First-principles data

A 2D slab of SnGeRhVSe6 was studied in GGA-PBE, where its average nearest-neighbor distance ⟨d_NN⟩ equals 2.495 Å, its geometric thickness (center to center of the outermost atoms) equals 3.838 Å, its length of lattice vector a equals 6.559 Å and its average of the 3 shortest interatomic distances from the Se site equals 2.552 Å.

cubic Ba2ZrSnO6 (Fm-3m) was studied in GGA-PBE, where its m_e* equals 0.45 m0.

trigonal SnGe2Si5 (P3m1) was studied in PET-OMat-S (machine-learned potential), where its average volume per atom equals 23 Å^3/atom.

tetragonal WAl (P4/mmm) was studied in optB88-vdW, where its average volume per atom equals 15 Å^3/atom.

tetragonal Y2CoAl8 (P4/mmm) was studied in DFT-LDA, where its density of electronic states g(E) within roughly 0.4 eV on either side of the Fermi level equals 0.329 states/eV per atom.

As measured, unstrained HfSe2 (CdI2 type, P-3m1) has a band gap of 1.13 eV (indirect, optical absorption). Within PBE0, CdI2-type HfSe2 (+3.6% shear strain between [11-20] and [0001]) is found to have a calculated bandgap of 1.6 eV.

Ge2SbInTe5 (P3m1) (+1.2% biaxial strain in the (0001) plane) was studied in rVV10, where its average volume per atom equals 32 Å^3/atom.

orthorhombic TaNb3Bi4 (Pmm2) was studied in GGA-PBEsol (remark: doubtful: it includes the strain energy of another functional's geometry), where its enthalpy of formation equals 0.4 eV/atom.

monoclinic GeSi2O6 (C2) was studied in r²SCAN, where its average volume per atom equals 13 Å^3/atom.

Measurements on unstrained PbVO3 (P4mm) find a = 3.8, c = 4.67 Å (293 K, diffraction). Within r²SCAN, PbVO3 (P4mm) (+0.75% biaxial strain in the (001) plane) is found to have a length of lattice vector a of 3.819 Å, a c-axis length of 4.662 Å, a volumetric mass density of 7.475 g cm⁻³, an average nearest-neighbor distance ⟨d_NN⟩ of 1.941 Å, a shortest center-to-vertex distance in the O coordination polyhedron of 1.657 Å and a maximum distance from O to its first-shell neighbors of 1.990 Å.

Within PET-OMat-S (machine-learned potential), trigonal In3GaN4 (P3m1) (+1.5% biaxial strain in the (0001) plane, other dimensions held) is found to have an energy relative to the unstrained structure of 6.100 meV/atom and a ⟨σ_∥⟩ (tension positive) of 4.225 GPa.

Measurements on Rb2MnS2 (Ibam) find a = 7.119, b = 13.14, c = 6.295 Å (diffraction, on the paper's own axes). orthorhombic Rb2MnS2 (Ibam) was studied in GGA-PBE, where its volumetric mass density equals 3.163 g cm⁻³, its average nearest-neighbor distance ⟨d_NN⟩ equals 2.819 Å, its length of lattice vector a equals 7.136 Å, its lattice parameter b equals 13.29 Å, its c-axis length equals 6.422 Å and its average of the 2 shortest interatomic distances from the S site equals 2.449 Å.

monoclinic Ni4GeSi3 (Pm) (+3.38% shear strain between [001] and [100]) was studied in GGA-PBE, where its average nearest-neighbor distance ⟨d_NN⟩ equals 2.305 Å, its shortest center-to-vertex distance in the Si coordination polyhedron equals 2.265 Å and its maximum distance from Si to its first-shell neighbors equals 2.767 Å.

ZrTi3O8 (P-4m2) (-1.5% uniaxial strain along [110]) was studied in rigid-ion Morse (force field), where its average volume per atom equals 12 Å^3/atom.

orthorhombic PdPt5GeSi5 (Pmm2) was studied in GGA-PBE, where its calculated bandgap equals 0.0 eV.

Within GGA-PBEsol, trigonal Ti4Al2CN (P-3m1) (-1.5% biaxial strain in the (0001) plane, other dimensions held) is found to have an average nearest-neighbor distance ⟨d_NN⟩ of 2.246 Å, a shortest center-to-vertex distance in the C coordination polyhedron of 2.065 Å and a maximum distance from C to its first-shell neighbors of 2.065 Å.